MgZn4Se4Te (Imm2) | HSE12 | computed smallest direct gap 2.464 eV
CaBi2S4 (R-3m), sheet, 1 layer | HISS | computed smallest direct gap 2.856 eV
Cs2NaScH6(110) surface (Fm-3m), 9.4-Å-thick slab | N12-SX | computed smallest direct gap 4.021 eV
SnGe2(110) surface (Cmcm), 8.2 Å film with H-terminated surfaces | GGA-PBEsol | computed smallest direct gap 0.938 eV
Ag2CdSiSSe3(010) surface (Cm), 8.2-Å-thick slab | HSE | computed smallest direct gap 2.149 eV
Li4SrBi2 (R-3m), (11-20) surface, 4.8 Å film | HSE12+SOC | computed smallest direct gap 0.920 eV
Cs2HOCl, (010) film, about 9 Å thick (on the ordered crystal's own axes), with K for the outermost Cs | HSE | computed smallest direct gap 4.698 eV
ZnP2 (Pna21) | LDA | computed smallest direct gap 1.770 eV [experiment: ZnP2 (P41212): smallest direct gap 2.46 eV (optical spectra)]
In2Te5 (C2/m), ultrathin sheet, layer number N = 1 | HISS | computed smallest direct gap 2.297 eV
Zn2SiO4 (I-42m), (100) surface, 4.7 Å film | HSE | computed smallest direct gap 4.543 eV [experiment: bulk Zn2SiO4 (willemite, R-3): band gap 5.4 eV]
AgZnInSe3(010) surface (Cm), 8.3-Å-thick slab | GGA-PBEsol | computed smallest direct gap 1.176 eV
scheelite LiYF4 | GW (G0W0 from r2SCAN) | computed smallest direct gap 11.66 eV [experiment: band gap 10.5 eV]
Ge6SnSe8 (R-3) | LDA | computed smallest direct gap 0.430 eV
ScSb5Se6Te3 (Cm) | HISS | computed smallest direct gap 1.105 eV | direction-averaged hole mass mh (harmonic mean) 0.277 mₑ
ZnInGeAs3 (Cm), (010) surface, 4.1 Å film | HSE | computed smallest direct gap 1.916 eV
AgGaTe2(010) surface (P21/c), 8.2-Å-thick slab | HSE | computed smallest direct gap 2.018 eV [experiment: bulk AgGaTe2 (chalcopyrite, I-42d): band gap 1.32 eV (direct)]
WSSe (Pnma) | HSE06+D3(BJ) | computed smallest direct gap 1.911 eV | direction-averaged hole mass mh (harmonic mean) 0.696 mₑ [experiment: WSSe (alloy, P63/mmc): optical gap 1.77 eV (1 layer, micro-photoluminescence peak)]
Cd2SSe (I-42d) | HSE | computed smallest direct gap 1.740 eV
ThOPo (P4/nmm) | LDA | computed smallest direct gap 0.422 eV
Ga4Se3Te3(010) surface (Cm), 8.1-Å-thick slab | HSE | computed smallest direct gap 2.381 eV
CdBr2 (P63mc), ultrathin sheet, number of layers: 4 | HSE12s | computed smallest direct gap 4.330 eV | direction-averaged hole mass mh (harmonic mean) 1.715 mₑ [experiment: bulk CdBr2 (R-3m): band gap 4.5 eV]
CsCaSbBr6 (P312), (11-20) surface, 14.7 Å film | HSE | computed smallest direct gap 3.805 eV
Pd2TeSe6(11-20) surface (P-31m), 13.4-Å-thick slab | HSE | computed smallest direct gap 0.936 eV
CaMg2S3(10-10) surface (P-3m1), 9.8-Å-thick slab | r²SCAN | computed smallest direct gap 1.183 eV
CsSnSb (P63mc), (11-20) surface, 9.0 Å film | r²SCAN | computed smallest direct gap 0.702 eV
Ga2TeSe (P63mc), ultrathin sheet, layer number N = 1 | evGW0@r2SCAN | computed smallest direct gap 2.943 eV [experiment: GaTe0.5Se0.5 (alloy, monoclinic, C2/m): band gap 1.8 eV (nanostructure, photoluminescence)]
ZrTiO4 (I41md) | HSE | computed smallest direct gap 4.159 eV [experiment: ZrTiO4 (alloy, Pbcn): band gap 3.65 eV (diffuse reflectance at room temperature)]
Ba2AuN(11-20) surface (R3m), 4.0-Å-thick slab | HSE | computed smallest direct gap 1.749 eV
trigonal Li2ZrF6(11-20) surface, 10.0-Å-thick slab | r2SCAN+rVV10 (remark: doubtful: the cell isn't fully relaxed) | computed smallest direct gap 6.846 eV
TlHfS2F(100) surface (P21/m), 15.0-Å-thick slab | HSE | computed smallest direct gap 2.325 eV
SrAg5Se4(100) surface (Immm), 8.4-Å-thick slab | r²SCAN | computed smallest direct gap 0.721 eV
Sr2CdAs2(100) surface (Cmc21), 6.6-Å-thick slab | HLE16 | computed smallest direct gap 1.063 eV